Calculated properties

[OFR2] HfCo2Si2 [I4/mmm]: cell volume per atom = 12.9 Å3/atom
[r²SCAN] ZrSrP2O8 [C2/m]: cell volume per atom = 14.0 Å3/atom
[LDA] Sn2TiS6 [P-31m]: cell volume per atom = 20.3 Å3/atom
[r²SCAN] ordered Sn0.25Si0.25Ge0.5 [P3m1], P = 6 GPa: cell volume per atom = 23.1 Å3/atom
[PBEsol] Ta2BaO6 [P-31m], +1.5% biaxial strain parallel to (11-20): cell volume per atom = 15.7 Å3/atom
[r2SCAN0] wurtzite InP [P63mc], -0.75% strain applied along the [1-100] axis: cell volume per atom = 25.2 Å3/atom [experiment: unstrained InP (F-43m): volume = 25.27 Å³/atom (diffraction)]
[PBEsol+D3] PbK2Se2O8 [R-3m]: cell volume per atom = 15.0 Å3/atom
[HSE06] TiHfBS [R3m]: cell volume per atom = 14.5 Å3/atom
[r2SCAN+D3(BJ)] AlPSSe3 [P1]: cell volume per atom = 24.9 Å3/atom
[r²SCAN] RuFeMn4Ti6 [I4/mmm] (remark: doubtful): cell volume per atom = 13.7 Å3/atom
[PET-OMat-S (machine-learned potential)] Co4AgNb [F-43m]: cell volume per atom = 12.8 Å3/atom
[r²SCAN] Mg2SrCs2S4 [C2/m]: cell volume per atom = 29.9 Å3/atom